formula & space group & system & method & remark & maximum atom-resolved spin moment [μ_B] & experiment \\
\hline
cubic rubidium nickel trifluoride (RbNiF$_{3}$) & Pm$\bar{3}$m, no. 221 & - & hybrid DFT (HSE06) & - & 1.749 & - \\
calcite-type iron(III) borate & - & FM spin arrangement & HSE03 & - & 4.298 & FeBO3 (R-3c): ordered moment 4.7 μB (for Fe, at 77 K) \\
NbMo2CrN4 & P2/m & +1.5% uniaxial strain along [100] & DFT (PBEsol) & doubtful & 0.465 & - \\
Mn6PtGe2O9 & Fm-3m & - & DFT (r2SCAN) & - & 4.440 & - \\
Ba3Ti4Mn2O15 & C2/m & - & PBE+U & - & 3.310 & - \\
monoclinic LiCdMnF$_{6}$ & C2/c, no. 15 & - & DFT (r2SCAN) & - & 3.750 & - \\
Fe$_{2}$AlO$_{4}$ spinel & Fd$\bar{3}$m, no. 227 & - & DFT (PBEsol) & - & 3.648 & - \\
trigonal Sr$_{2}$SnMnO$_{6}$ & P$\bar{3}$m1, no. 164 & - & DFT (PBE) & not the ground state & 2.838 & - \\
rhombohedral NiMn$_{3}$O$_{7}$ & R$\bar{3}$, no. 148 & - & PBE+U & - & 3.160 & - \\
CoTiO2Br2 & - & sheet & hybrid DFT (HSE06) & - & 2.650 & - \\
rhombohedral Cs$_{4}$NiAs$_{2}$Cl$_{12}$ & R$\bar{3}$m, no. 166 & - & DFT (PBEsol) & - & 1.353 & - \\
GdYBr6 & - & sheet & DFT (r2SCAN) & - & 6.765 & - \\